Simulation summary

r2SCAN run on Pd₁₂HfLa₃ [P4/mmm] finished: volume = 17.8 A^3/atom
r2SCAN run on Ba₃SiO₅ (tribarium silicate) [I4/mcm] finished: volume = 16.7 A^3/atom [lab value: volume 16.62 Å³/atom (diffraction)]
r2SCAN run on Zn₂MnSr₂As₂O₂ [I4/mmm] finished: volume = 17.7 A^3/atom
r2SCAN+rVV10 run on orthorhombic perovskite calcium zirconium trioxide finished: volume = 12.8 A^3/atom [lab value: volume 12.87 Å³/atom (diffraction)]
r2SCAN+U run on VO(SeO₃) (vanadyl selenite) [P2₁/c] finished: volume = 12.9 A^3/atom
r2SCAN+rVV10 run on TlAsO2 [Pca21] finished: volume = 18.2 A^3/atom
r2SCAN run on CoV2S4 [C2/m] finished: volume = 16.2 A^3/atom
r2SCAN run on Heusler InZrAu₂ finished: volume = 19.4 A^3/atom [lab value: volume 19.05 Å³/atom (diffraction)]